Simulation summary

Q: What does r2SCAN, corrected for spin-orbit coupling give for CaTa4O11 [P6322]?
A: The theoretical band-gap energy is 3.88 eV.
In experiments on it, the band gap is 4.5 eV (optical transmission).

Task: estimate the mTASK result for Cu2ZnGeSe4 [I-4] (on the r2SCAN structure).
Answer: theoretical band-gap energy 0.71 eV
Experiment gives it a band gap of 1.38 eV (powder, diffuse reflectance).

Q: What does r2SCAN+rVV10 give for NbS2Cl2 [C2/m, monoclinic]?
A: The theoretical band-gap energy is 1.64 eV.
Experimentally, it has a band gap of 1.89 eV (single crystal, 298 K, indirect, optical absorption).

Q: What does rev-vdW-DF2 give for tetragonal BaC2 [I4/mmm]?
A: The theoretical band-gap energy is 1.51 eV.